Cr2Se3 (space group R-3c, #167) by HSE06 hybrid DFT => calculated minimum vertical gap between the valence and conduction bands 0.73 eV
BaMn2Bi2 (space group P-3m1, #164) by HSE06 hybrid DFT => calculated minimum vertical gap between the valence and conduction bands 0.99 eV
KBaInBr4 (space group Cc, #9) by r2SCAN+rVV10 => calculated minimum vertical gap between the valence and conduction bands 3.52 eV
CsLaSe2 (space group R-3m, #166) by HSE06 hybrid DFT => calculated minimum vertical gap between the valence and conduction bands 3.24 eV
CaZn2O3 (space group R3m, #160) by HSE06 hybrid DFT => calculated minimum vertical gap between the valence and conduction bands 3.10 eV, volumetric mass density 4.71 g/cm3, energy above the convex hull of competing phases 86 meV atom⁻¹
BaZnF4 (space group Cmc2_1, #36) by HSE06 hybrid DFT => calculated minimum vertical gap between the valence and conduction bands 7.14 eV
RbLuHgSe3 (space group Cmcm, #63) by HSE06 hybrid DFT => calculated minimum vertical gap between the valence and conduction bands 2.23 eV
Li2CdGeS4 (space group Pmn2_1, #31) by HSE06 hybrid DFT => calculated minimum vertical gap between the valence and conduction bands 3.46 eV; vs experiment: band gap = 3.1 eV
RbAuCl3 (space group C2/m, #12) by r2SCAN+rVV10 => calculated minimum vertical gap between the valence and conduction bands 0.53 eV
MgSnP2 (space group P-4m2, #115) by HSE06 hybrid DFT => calculated minimum vertical gap between the valence and conduction bands 1.38 eV
PbLaO2Br (space group Cmcm) by HSE06 hybrid DFT => calculated minimum vertical gap between the valence and conduction bands 4.53 eV
CdHfF6 (space group R-3, #148) by r2SCAN meta-GGA => calculated minimum vertical gap between the valence and conduction bands 6.92 eV
LiBeF3 (space group R-3) by HSE06 hybrid DFT => calculated minimum vertical gap between the valence and conduction bands 9.83 eV
RbBi2F7 (space group Pmmn, #59) by HSE06 hybrid DFT => calculated minimum vertical gap between the valence and conduction bands 5.61 eV, calculated E_g (with SOC) 4.86 eV
half-Heusler ZrNiGe (space group F-43m, #216) by r2SCAN meta-GGA => calculated minimum vertical gap between the valence and conduction bands 1.28 eV
SnI4 (space group P-43m, #215) by HSE06 hybrid DFT => calculated minimum vertical gap between the valence and conduction bands 1.43 eV; vs experiment: SnI4 (Pa-3): optical gap = 2.6 eV (film, UV-vis absorption)